Formula; Symmetry; System; lab value; Method; Remark; Result
Mg₃Pt₂Al₄; C2/m, #12; -; -; r2SCAN meta-GGA; -; ΔE_f -0.62 eV per atom
Ba₂CaMoO₆; C2/m, #12; -; -; LAK; doubtful; effective mass of electrons 0.94 m0
Ti4AuAsC2; P-6m2; -; -; MACE-MPA-0 (machine-learned potential); -; lowest optical phonon frequency at Γ (imaginary shown as negative) 63.55 cm^-1
ScMnPd2; P4/mmm; -; -; DFT (PBEsol); -; lowest optical phonon frequency at Γ (imaginary shown as negative) 124.6 cm^-1
ZrFe₂Sn; Fm3̄m, #225; -; -; DFT (PBEsol); -; "G_VRH 106.8 GPa; VRH Young's modulus 269.7 GPa; elastic stiffness constant C11 334.9 GPa; elastic stiffness constant C12 117.0 GPa; elastic stiffness constant C44 105.3 GPa; polycrystalline Poisson's ratio ν (Hill average) 0.263"
HgTaNi₂; P4/mmm, #123; -; -; mBEEF; -; volume per atom 14.7 A^3/atom
Hf3TaSiGe; Aem2; -; -; HSE03+SOC; -; electronic density of states near the Fermi level (within about 0.4 eV) 0.357 states/eV per atom
Li₂BaAsP; I4mm, #107; -; -; vdW-DF-C09; doubtful: the gap is so narrow that the bands may be crossed or inverted; calculated band gap 0.12 eV
Ge₂MgS₂Te; P3̄m1, #164; -; -; HSE06 hybrid DFT; -; calculated smallest valence-to-conduction band gap at the same k-point 1.619 eV
PbCoS₂; P4/nmm, #129; ISPIN = 1; -; DFT (PBEsol); -; calculated band gap 0.00 eV
CuBiO2; Pma2; at 10 GPa; -; SevenNet-l3i5+D3(BJ) (machine-learned potential); -; volume per atom 12.9 A^3/atom
Li₇Ag₂; P3̄1m, #162; -; -; MACE-MPA-0 (machine-learned potential); -; lowest optical phonon frequency at Γ (imaginary shown as negative) 74.39 cm^-1
SrTiV₂O₈; P3̄m1, #164; relaxed from P3̄m1; -; RS-DDH; -; calculated band gap 4.26 eV
ScGaN2; R-3m; -; -; GW (G₀W₀@HSE06); -; calculated band gap 2.73 eV
B-tantalum pentoxide; C2/c, #15; uniaxial [100] strain of -4.5%; unstrained Ta2O5 (Amm2): band gap 4.0 eV (powder, diffuse reflectance); GW (G₀W₀@r²SCAN); -; calculated smallest valence-to-conduction band gap at the same k-point 5.188 eV
CS₁₄; R3̄m, #166; -; -; GW (G₀W₀@PBE); -; calculated band gap 4.18 eV
InGaMgS₄; R3m, #160; -; -; r2SCAN meta-GGA; -; "D_calc 3.701 g/cm³; mean nearest-neighbour distance 2.437 Å; lattice parameter along the a axis 4.014 Å; lattice constant c 32.51 Å; average distance from the S site to the atoms in its nearest-neighbour shell 2.475 Å"
PbNi₂F₆; P3̄1m, #162; -; -; r2SCAN meta-GGA; -; volume per atom 14.1 A^3/atom
NiTlTe; C2/m, #12; -; -; r²SCAN+rVV10; -; electronic density of states near the Fermi level (within about 0.2 eV) 0.303 states/eV per atom
Au8Ag2InGa; C2/m; Immm order; -; DFT (PBEsol); -; "electronic density of states near the Fermi level (within about 0.4 eV) 0.303 states/eV per atom; relative energy E_rel (reference: C2/m ordering) -0.687 meV atom⁻¹"
InAl₄AsSb₄; Imm2, #44; fixed GaAl₄AsSb₄ cell; -; evGW0@PBEsol; -; calculated band gap 1.62 eV
ZnHgSeTe; Pmm2, #25; -; -; Stillinger-Weber (force field); without LO-TO splitting; top zone-centre optical mode 302 cm^-1
NbMoCo₃Al₃; Pmm2, #25; -; -; MS-PBEl; -; calculated band gap 0.00 eV
Sc₂S; P3̄m1, #164; -; -; rev-vdW-DF2; -; ΔE_f -1.33 eV per atom